Calculated properties

| crystal | symmetry | case | theory | atomic volume [A^3/atom] | experiment |
|---|---|---|---|---|---|
| SnC | P63mc, No. 186 | - | PBEsol | 15.9 | - |
| rock-salt ZnO | Fm-3m, No. 225 | - | PBE | 10.2 | ZnO (P63mc): volume = 11.90 Å³/atom (298 K, diffraction) |
| PtTe | R-3m, No. 166 | - | PBE+D3(BJ) | 22.3 | volume = 22.65 Å³/atom (diffraction) |
| Rh | Fm-3m, No. 225 | - | optB88-vdW | 14.2 | volume = 13.75 Å³/atom (diffraction) |
| Bi | Im-3m | at 0.5 GPa | PBE | 31.2 | Bi (R-3m) at ambient pressure: volume = 34.99 Å³/atom (4 K, diffraction) |
| InPbLi2 | Fm-3m, No. 225 | - | PBEsol+D3(BJ) | 18.7 | - |
| HgBr2 | P42/nmc | -1% biaxial strain in the (001) plane | r2SCAN+D3(BJ) | 32.9 | unstrained HgBr2 (Cmc21): volume = 32.73 Å³/atom (diffraction) |
| Zr3HfO8 | C222, No. 21 | - | LDA | 13.8 | - |